We ran r²SCAN on Cd2Hg2ZnTe5 (R3m) (remark: doubtful: the gap is so narrow that the bands may be inverted) and found that its CBM effective mass is 0.03 m₀.
Experiment gives unstrained In3Te4 (hR7, R-3m) a = 4.27, c = 40.9 Å. When In3Te4 (R-3m) ([1-100] axis strained uniaxially by +0.75%) is calculated with r²SCAN+D3(BJ), the lattice parameter a is 4.291 angstrom, the c-axis lattice parameter is 41.16 angstrom, the density is 6.519 g/cm³, the mean nearest-neighbor separation is 2.932 angstrom, the shortest In–neighbor distance in the first coordination shell is 2.865 angstrom and the first-shell In bond distance (max.) is 3.240 angstrom.
In experiments on unstrained NbCr2 (Fd-3m), the volume is 14.13 Å³/atom (diffraction). When cubic Laves phase NbCr2 (under biaxial strain of +1.5% in the (001) plane) is calculated with r²SCAN+rVV10, the average volume per atom is 13.8 Å^3/atom.
In the lab, AlP (F-43m) shows a density of 2.38 g/cm³ (298 K). When wurtzite AlP (P63mc) is calculated with r²SCAN, the lattice parameter a is 3.862 angstrom, the c-axis lattice parameter is 6.346 angstrom, the density is 2.348 g/cm³, the mean nearest-neighbor separation is 2.367 angstrom, the shortest Al–neighbor distance in the first coordination shell is 2.367 angstrom and the first-shell Al bond distance (max.) is 2.377 angstrom.
We ran r²SCAN+D3(BJ) on Cs6OSe2 (P-3m1) (remark: without LO-TO splitting) and found that its highest-frequency Γ mode without LO–TO splitting is 240 cm^-1.
When SrIr2As2 (I4/mmm) is calculated with PET-MAD-S 1.6 (machine-learned potential) (remark: without LO-TO splitting), the highest-frequency Γ mode without LO–TO splitting is 254 cm^-1.
We ran TPSS on Cs2KLaCl6 (Fm-3m) and found that its average volume per atom is 39.9 Å^3/atom.
When BaNiSi (P4/nmm) is calculated with r²SCAN, the average volume per atom is 27.2 Å^3/atom.
Experimentally, unstrained BAs (F-43m) has a thermal conductivity of 1320 W/(m K) (295 K). Experimentally, unstrained BAs (zincblende, F-43m) has a thermal conductivity of 1300 W/(m K) (single crystal, 298 K, nearly defect-free) and a thermal conductivity of 1180 W/(m K) (single crystal, 298 K, isotopically pure 11B, highest of many spots, time-domain thermoreflectance). We ran r²SCAN on cubic boron arsenide (F-43m) ([001] axis strained uniaxially by +2%) and found that its lowest zone-centre optic mode frequency (negative when imaginary) is 688.2 cm^-1, its lattice thermal conductivity at 300 K, averaged over x, y and z is 1336 W m⁻¹ K⁻¹, its lattice contribution to the thermal conductivity normal to the c axis at 300 K is 1329 W m⁻¹ K⁻¹, its lattice thermal conductivity κL along c at 300 K is 1349 W m⁻¹ K⁻¹ and its directionally averaged lattice thermal conductivity at 300 K without isotope scattering is 1562 W m⁻¹ K⁻¹.
We ran r²SCAN on In2Ga2Se3S (Pm) and found that its average volume per atom is 30.3 Å^3/atom.
We ran DFT-LDA on Pb2SnSTe2 (P3m1) (remark: without LO-TO splitting) and found that its highest-frequency Γ mode without LO–TO splitting is 180 cm^-1.
When SnGe6Pb (R3m) is calculated with GGA-PBEsol, the density of states within about 0.2 eV of the Fermi energy is 0.228 states/eV per atom.
When Mn2FeIn (P4/mmm) is calculated with GGA-PBEsol, the density of states within about 0.2 eV of the Fermi energy is 1.028 states/eV per atom, the avg. Fermi velocity vF is 2.263 10⁵ m/s, the spin polarization ratio near the Fermi energy is 19.43 %, the isotropic shear modulus μ (Hill approximation) is 61.43 GPa, the modulus of elasticity (Hill average) is 155.9 GPa and the C11 is 177.4 GPa.
We ran GFN1-xTB (tight binding) on Cu7Si (Fm-3m) (+1% axial strain along [110] at fixed cross-section) and found that its ΔE vs. the undeformed cell is 0.517 meV per atom and its uniaxial stress (tension positive) is 1.115 GPa.
When TaWRu (Amm2) is calculated with r²SCAN, the theoretical bandgap energy is 0.00 eV.
We ran GGA-PBEsol on Cu5In (C2/m) (-3% biaxial strain in the (001) plane) and found that its average volume per atom is 12.4 Å^3/atom.
We ran rMS-RPBEl on half-Heusler TiPtGe ([111] axis strained uniaxially by +2%) and found that its ΔE vs. the undeformed cell is 4.920 meV per atom and its uniaxial stress (tension positive) is 4.705 GPa.
When ordered In0.25Al0.75P (Pm) is calculated with DFT-LDA, the average volume per atom is 21.1 Å^3/atom.
We ran HSE on PtCo2Cu3 (P-6m2) and found that its average volume per atom is 12.7 Å^3/atom.
When LiInSb (P-3m1) is calculated with PET-OMat-S (machine-learned potential), the bulk modulus B0 is 30 GPa.
When Pb7SnSe8 (Fm-3m) (with the lattice vectors of Pb7SnS8) is calculated with r²SCAN, the mean nearest-neighbor separation is 2.964 angstrom and the Se-site bond length averaged over the 6 nearest neighbours is 2.978 angstrom.
We ran SOGGA on TiVAs (P4/nmm) and found that its formation energy from the elements is -0.48 eV atom⁻¹.
When LiHg2TlTe2Se2 (C2) is calculated with HISS+SOC, the theoretical minimum direct energy gap is 0.722 eV.
When Sc3LiIn3Si2 (P-62m) is calculated with PET-OMAD-S (machine-learned potential), the average volume per atom is 18.8 Å^3/atom.